- Pb2ZrSnO6 (I4/m, no. 87), at p = 8 GPa: SevenNet-0 (machine-learned potential) average volume per atom 13.6 A^3/atom
- W2MoSi6 (C222, no. 21), biaxially strained by +1.6% in the (100) plane: PET-MAD-S 1.6 (machine-learned potential) average volume per atom 13.6 A^3/atom
- ScAlTe2H2 (Pmm2, no. 25), at p = 16 GPa: GGA-PBE average volume per atom 14.5 A^3/atom
- Ta2W2C3N (Fmm2, no. 42): MACE-MPA-0 (machine-learned potential) average volume per atom 10.7 A^3/atom
- WMoN2 (Cc), +1.5% biaxial strain in the (010) plane: GGA-PBEsol average volume per atom 10.1 A^3/atom
- paraelectric LiNbO3: WC average volume per atom 10.7 A^3/atom [observed: volume 10.29 Å³/atom (diffraction)]
- TaW4 (C2/m): GGA-PBE average volume per atom 16.3 A^3/atom
- TaSi4C5 (P3m1, no. 156), biaxially strained by +0.75% in the (0001) plane: PET-OMat-S (machine-learned potential) average volume per atom 11.4 A^3/atom
- ScGa2AlN4 (P-42m, no. 111): GGA-PBE average volume per atom 12.2 A^3/atom
- FeCo2Ni (Pmm2): MEAM (force field) average volume per atom 11.3 A^3/atom
- wurtzite GaN (P63mc, no. 186): GGA-PBE average volume per atom 11.9 A^3/atom [observed: volume 11.52 Å³/atom (diffraction)]
- Ga2NCl (P-6m2, no. 187), at p = 8 GPa: rev-vdW-DF2 average volume per atom 16.7 A^3/atom